Computed values

1. β-CuCNS in P6<sub>3</sub>mc, no. 186, -2.4% strain along [1-100], no Poisson relaxation: GLLB-SC theoretical direct gap E<sub>g</sub>,dir 4.075 eV [experiment: CuCNS (rhombohedral beta-CuCNS, R3m): smallest direct gap = 3.84 eV (film, UV-vis absorption)]
2. Zr<sub>6</sub>VSb<sub>2</sub> in P-62m, no. 189: r2SCAN+rVV10 theoretical VBM–CBM gap 0.00 eV
3. Ca<sub>3</sub>Y<sub>2</sub>MoO<sub>9</sub> in P-3m1, no. 164: HSE06 theoretical direct gap E<sub>g</sub>,dir 3.561 eV
4. V<sub>2</sub>Pt<sub>2</sub>S<sub>6</sub>TeSe in P1, no. 1: HSE06+D3(BJ) (remark: doubtful: it includes the strain energy of another functional's geometry) formation energy per atom -0.73 eV atom⁻¹
5. IrTeBr in C2/m, no. 12: r2SCAN+D3(BJ) (remark: doubtful) volume per atom 25.3 Å³ per atom
6. CsCaI3 in Cmcm: evGW@r2SCAN theoretical VBM–CBM gap 6.80 eV
7. CaRhF<sub>6</sub> in R-3m, no. 166: HSE06 highest spin moment of any atom 0.742 Bohr magnetons
8. YWO<sub>4</sub> in I4<sub>1</sub>/a, no. 88: rMS-RPBEl DOS within ~0.4 eV of E<sub>F</sub> 0.536 states/eV per atom
9. CuZn<sub>2</sub>AlTe<sub>4</sub> in Fmm2, no. 42: SevenNet-0 (machine-learned potential) volume per atom 28.7 Å³ per atom
10. CdCoF<sub>5</sub> in Immm, no. 71, +2.4% [010]/[001] shear strain: HSE06 theoretical VBM–CBM gap 3.46 eV
11. Ti<sub>4</sub>AuAsO<sub>2</sub> in P-6m2, no. 187: TASK DOS within ~0.2 eV of E<sub>F</sub> 0.428 states/eV per atom
12. Hf4AlC2Se in P-6m2, -0.75% biaxial strain in the (0001) plane: PET-MAD-S 1.6 (machine-learned potential) volume per atom 15.9 Å³ per atom